CaAgZn2Al in Imm2 | MACE-MPA-0 (machine-learned potential) | compression modulus: 53 GPa
Mg5PdGa in P4/mmm | HSE06 | theoretical electronic band gap: 0.00 eV
LiNbO3-type MgTiO3 in R3c | PBEsol+DMFT | maximum PM-phase persistent d-shell moment: 0.031 μ_B | maximum equal-time d-shell moment: 1.172 μ_B
Ca3AsIBr2 in P4/mmm | optB88-vdW | volume: 30.9 A^3/atom
Al7P4As3 in R3m | LDA | volume: 21.0 A^3/atom
W in P6/mmm | SevenNet-0 (machine-learned potential) | volume: 16.3 A^3/atom; vs experiment: W (Im-3m): volume = 15.85 Å³/atom (298 K, diffraction)
SrRh4P3 in P4/mmm | LDA | mean density of states in a window of roughly ±0.2 eV centred on EF: 0.343 states/eV per atom
NaMnCl3 in R-3, +3% biaxial strain in the (11-20) plane, other dimensions held | HSE06 | net spin moment: 1.00 μB per atom
Na2RaSnSe4 in I-42m | r2SCAN+D3(BJ) | relative permittivity εr (electronic contribution, averaged over directions): 4.791 | directionally averaged long-wavelength refractive index: 2.189 | extraordinary minus ordinary refractive index: 0.018
NaAuS2 in C2/m | r2SCAN (remark: doubtful: it includes the strain energy of another functional's geometry) | E_f: -0.61 eV atom⁻¹
PdZn2 in P-3m1 | HSE06 | theoretical electronic band gap: 0.00 eV
Y2S3 in R-3, lattice parameters set to Sc2S3 values | LDA | theoretical minimum direct band gap: 2.085 eV; vs experiment: unstrained Y2S3 (monoclinic, P21/m): band gap = 2.58 eV
IrAsTe in Pmn2_1 | PBEsol | compression modulus: 148 GPa
NiB4 in R-3m, +1% biaxial strain in the (0001) plane | MACE-MPA-0 (machine-learned potential) | volume: 7.5 A^3/atom
InP, +0.8% uniaxial deformation along [110] | GFN1-xTB (tight binding) | strain energy Es: 0.364 meV per atom | uniaxial normal stress (compression negative): 0.565 GPa
ordered Mg0.75Zn0.25O in Cmmm, under biaxial strain of +2% in the (001) plane | PBEsol (remark: without LO-TO splitting) | maximum zone-center phonon frequency (no LO-TO splitting): 536 cm^-1
FeCo2Ga3 in P4/mmm | AM05 | mean density of states in a window of roughly ±0.2 eV centred on EF: 0.628 states/eV per atom | spin polarisation in the vicinity of the Fermi level: -29.24 % | largest on-site spin moment: 0.278 μ_B
CsLaO2 in P63/mmc | r2SCAN (remark: without LO-TO splitting) | maximum zone-center phonon frequency (no LO-TO splitting): 431 cm^-1
IrPt2Cu in Pmmm | OFR2 | volume: 14.1 A^3/atom
MgCdSe2 in I-42d | HSE06 | maximum zone-centre vibrational frequency of the computational cell: 288.6 cm^-1
RbAgSeTe2 in C2/c | PET-OMat-S (machine-learned potential) | E_f: -0.40 eV atom⁻¹
BaRh2Sb2 in I4/mmm | HISS | mean density of states in a window of roughly ±0.2 eV centred on EF: 0.384 states/eV per atom
NiLuZn in P-62m | HISS | mean density of states in a window of roughly ±0.2 eV centred on EF: 0.582 states/eV per atom
FeNi5Zn2C2 in I4/mmm | HSE06 | E_f: 0.08 eV atom⁻¹
Ta2TiGeSi5 in C2 | rVV10 | theoretical electronic band gap: 0.00 eV
Rb2SiH6 in Fm-3m | HSE06 | theoretical electronic band gap: 3.14 eV
MgCdInBi in Pmmm, -0.8% uniaxial deformation along [001] | vdW-DF-C09 | mean density of states in a window of roughly ±0.2 eV centred on EF: 0.414 states/eV per atom | mean Fermi velocity ⟨vF⟩: 9.384 10⁵ m/s
Sn3STe5 in P3m1 | HSE06 (remark: doubtful: it includes the strain energy of another functional's geometry) | E_f: -0.03 eV atom⁻¹
Mg2AgInTe4 in I-42m | PBEsol | theoretical minimum direct band gap: 1.096 eV
RbY2TlS4 in P-6m2 | SCAN+rVV10 | volume: 26.3 A^3/atom
ordered YSe0.75S0.25 in Pm-3m | r2SCAN-L | E_f: -1.94 eV atom⁻¹
Ca2HfZrSbP3 in Pm, under biaxial strain of +1% in the (001) plane, other dimensions fixed | HSE06 | mean density of states in a window of roughly ±0.2 eV centred on EF: 0.100 states/eV per atom | strain energy Es: 2.547 meV per atom | average in-plane stress (σxx + σyy)/2 (tensile > 0): 1.741 GPa